DFT results

Q: What does BEEF-vdW give for alpha-Zn3P2 (P42/nmc)?
A: The lattice constant a is 8.168 Å and the lattice constant c is 11.525 Å.
In experiments on it, a = 8.11, c = 11.47 Å (Zn3P2 type).

Task: estimate the vdW-DF3-opt2 result for ReSi (P2_13, #198).
Answer: lattice constant a 4.785 Å
In the lab, it shows a = 4.775 Å (FeSi type).

Q: What does rev-vdW-DF2 give for HoVO4 (I41/amd)?
A: The lattice constant a is 7.113 Å and the lattice constant c is 6.267 Å.
Experimentally, it has a = 7.121, c = 6.293 Å (diffraction).

Task: estimate the DFT-r2SCAN result for Sn2SrSe4 (Fdd2, #43) (remark: it relaxed far from the starting structure).
Answer: lattice constant a 21.366 Å, lattice constant b 21.292 Å and lattice constant c 15.376 Å
In the lab, Sn2SrSe4 (Fdd2) shows a = 21.892, b = 21.893, c = 13.547 Å (293 K, diffraction, on the paper's own axes).

Q: What does AM05 give for V2CaO6 (C2/m, #12) (remark: it relaxed far from the starting structure)?
A: The lattice constant a is 10.774 Å, the lattice constant b is 3.619 Å, the lattice constant c is 7.171 Å and the cell angle β is 100.40 degrees.
When it is measured, a = 10.049, b = 3.671, c = 7.033 Å (powder XRD, on the paper's own axes).

Q: What does BEEF-vdW give for GaCr2C (P6_3/mmc, #194)?
A: The lattice constant a is 2.886 Å and the lattice constant c is 12.595 Å.
In the lab, it shows a = 2.88, c = 12.61 Å (MAX phase).

Task: estimate the DFT-r2SCAN result for jeppeite (K2Ti6O13) (C2/m).
Answer: lattice constant a 15.625 Å, lattice constant b 3.787 Å, lattice constant c 9.138 Å and cell angle β 99.81 degrees

Q: What does revTPSS give for rock-salt ThC (Fm-3m, #225)?
A: The lattice constant a is 5.333 Å.
In the lab, it shows a = 5.325 Å (NaCl type).

Task: estimate the DFT-r2SCAN result for HgCl2 (Pnma, #62).
Answer: lattice constant a 12.877 Å, lattice constant b 6.041 Å and lattice constant c 4.350 Å
In experiments on it, a = 12.735, b = 5.963, c = 4.325 Å (diffraction, on the paper's own axes).

Q: What does DFT-PBEsol give for PdSn2 (I41/acd)?
A: The lattice constant a is 6.488 Å and the lattice constant c is 24.388 Å.
In experiments on it, a = 6.492, c = 24.363 Å (tetragonal, powder XRD).

Q: What does DFT-PBE give for rock-salt CaO (Fm-3m)?
A: The lattice constant a is 4.826 Å.
Experimentally, it has a = 4.807 Å (lime, rock-salt).

Q: What does revPBE give for LiAl(PO4)(OH) (P-1)?
A: The lattice constant a is 5.130 Å, the lattice constant b is 5.300 Å, the lattice constant c is 7.195 Å, the cell angle α is 106.61 degrees, the cell angle β is 109.09 degrees and the cell angle γ is 98.02 degrees.
When it is measured, a = 5.18, b = 7.15, c = 5.04 Å (triclinic montebrasite, structure determination from earlier work, on the paper's own axes).

Q: What does HSEsol give for grossite (Al4CaO7)?
A: The lattice constant a is 12.800 Å, the lattice constant b is 8.844 Å, the lattice constant c is 5.409 Å and the cell angle β is 106.92 degrees.
Experimentally, it has a = 12.886, b = 8.883, c = 5.442 Å (295 K, powder X-ray diffraction, on the paper's own axes).

Q: What does vdW-DF2 give for Os4CeP12 (Im-3, #204)?
A: The lattice constant a is 8.355 Å.
Experimentally, it has a = 8.063 Å (filled skutterudite, LaFe4P12 type).

Task: estimate the DFT (LDA) result for SnAg2BaS4 (I222, #23).
Answer: lattice constant a 6.714 Å, lattice constant b 6.969 Å and lattice constant c 7.962 Å
In the lab, SnAg2BaS4 (I222) shows a = 6.854, b = 7.127, c = 8.117 Å (diffraction, on the paper's own axes).

Q: What does optB88-vdW give for euclase (BeAlSiO5H)?
A: The lattice constant a is 4.660 Å, the lattice constant b is 14.401 Å, the lattice constant c is 4.810 Å and the cell angle β is 100.24 degrees.
When it is measured, c = 4.633 Å (euclase, monoclinic, single crystal, 300 K, P21/a setting, single-crystal XRD, on the paper's own axes).